First-principles data

compound & symmetry & system & lab value & theory & result \\
\hline
monoclinic Ba$_2$Au & C2/m & - & - & DFT-r2SCAN & density of states within about 0.4 eV of the Fermi level 0.897 states/eV per atom; highest zone-centre vibration of the computed cell 98.47 cm⁻¹ \\
V5Mo & P-3m1 & -1.2% biaxial strain in the (0001) plane & - & PET-OMAD-S (machine-learned potential) & volume 13.3 Å³/atom \\
monoclinic ordered WAl$_{0.5}$Ga$_{0.5}$S$_4$ & Cm & +6.75% shear deformation between [010] and [100] & - & DFT-r2SCAN & energy relative to the unstrained cell 10.13 meV/atom; shear stress 2.423 GPa \\
NiCu2Zn & Fm-3m & - & NiCu2Zn (P4/mmm): volume = 12.01 Å³/atom (diffraction) & DFT-PBEsol & volume 11.5 Å³/atom \\